Computed values

According to N12, ZnMoCl6 (R-3) has a density of states within about 0.2 eV of the Fermi level of 0.597 states/eV per atom, a spin polarisation near the Fermi level of 100 % and a largest spin moment on one atom of 1.611 μB.
According to DFT-PBEsol, Mg2ZnHg9S6Te6 (Cm) has an energy of formation of -0.3 eV per atom.
At the DFT-r2SCAN level, orthorhombic Ag1 Mo1 Pd4 (#47) ((010) plane strained biaxially by -1.2%) shows a volume of 15 Å³ per atom.
According to B3PW91, orthorhombic Ga2 Ru1 (#70) has a theoretical smallest direct gap of 1.822 eV.
According to DFT-PBEsol, YVSe4 (I41/a) (remark: doubtful: the gap is so narrow that the bands may be crossed or inverted) has a theoretical smallest direct gap of 0.120 eV.
At the DFT-HSE06 level, rhombohedral BiAlO3 (R3c) shows a theoretical band gap of 4.0 eV.
At the DFT-r2SCAN level, monoclinic Ca2 N2 Ni1 (#12) (ε_[010] = -1%, uniaxial) shows a density of states within about 0.2 eV of the Fermi level of 0.253 states/eV per atom.
According to WC, tetragonal Fe1 Ni1 Pd2 (#123) ((001) plane strained biaxially by +2%) has a density of states within about 0.2 eV of the Fermi level of 0.828 states/eV per atom, a mean Fermi velocity of 2.840 10⁵ m/s, a spin polarisation near the Fermi level of -65.01 % and a largest spin moment on one atom of 3.196 μB.
According to PET-OMat-S (machine-learned potential), Ta3Nb2VAs3P3 (C2) (+3% uniaxial strain along [001]) has an energy relative to the unstrained cell of 12.44 meV/atom and a uniaxial stress, positive in tension of 7.754 GPa.
According to MACE-MPA-0 (machine-learned potential), tetragonal Al4 Ni1 Rh1 Ru2 (#99) has a lowest optical phonon at the zone centre (negative if imaginary) of 91.39 cm⁻¹.
At the DFT-r2SCAN level, cubic Al1 Co2 Mn1 (#225) shows an elastic Debye temperature of 589.5 K.
At the HSE06+BSE level, triclinic In2 Mg3 N8 P2 Zn1 (#1) shows a refractive index at 589 nm with excitons of 2.268.
According to DFT-r2SCAN, 2H-YCuO2 (#194) ((10-10) plane strained biaxially by +2.4%) (remark: doubtful) has a hole mass (harmonic mean over directions) of 2.141 m_e.
At the rVV10 level, monoclinic C4H7I2NS2 (#9) (under 5 GPa pressure) (remark: doubtful) shows a mean electron mass of 4.43 electron masses.
According to HSEsol, Xe (P63/mmc) (at 3 GPa) has a mean electron mass of 0.31 electron masses.
According to DFT-PBEsol, tetragonal La1 Mg4 Sr3 (#123) (at the lattice parameters of Ba3Mg4La) has a theoretical band gap of 0.0 eV.
According to SevenNet-0 (machine-learned potential), monoclinic Lu2 N4 Ta1 Zr1 (#10) has a bulk modulus of 224 GPa.
At the CHGNet 0.3.0 (machine-learned potential) level, U3O8 (Cmmm) (+2.25% biaxial strain in the (010) plane) shows a volume of 16 Å³ per atom. Experiment gives unstrained U3O8 (C222) a volume of 15.08 Å³/atom (diffraction).
According to vdW-DF-cx, InGa5Te3Se3 (Cm) (-0.5% biaxial strain in the (001) plane) has a hole mass (harmonic mean over directions) of 0.368 m_e.
At the rev-vdW-DF2 level, triclinic S3 Se1 Sn2 (#2) ((001) plane strained biaxially by -3.6%) (remark: doubtful: the gap is so narrow that the bands may be inverted) shows a hole mass (harmonic mean over directions) of 0.589 m_e.
At the rVV10 level, NiSe2 (Pbca) shows a density of states within about 0.4 eV of the Fermi level of 0.695 states/eV per atom and an energy relative to the pyrite structure of 1.41 meV/atom.
According to DFT-PBEsol, orthorhombic Mg5 Se4 Sn1 Te2 (#25) has a density of states within about 0.4 eV of the Fermi level of 0.226 states/eV per atom.
At the DFT-PBEsol level, an isolated sheet of Hf3 S8 Ti1 (-3% in-plane biaxial strain) shows an energy relative to the unstrained cell of 21.50 meV/atom and a mean in-plane stress, positive in tension of -3.376 N/m.
According to DFT-PBEsol, V6SnGe (Pm-3) has a density of states within about 0.2 eV of the Fermi level of 1.488 states/eV per atom, a shear modulus (Hill average) of 47.91 GPa, a Young's modulus (Hill average) of 132.4 GPa, an elastic constant C11 of 266.8 GPa, an elastic constant C12 of 146.8 GPa and an elastic constant C44 of 41.21 GPa.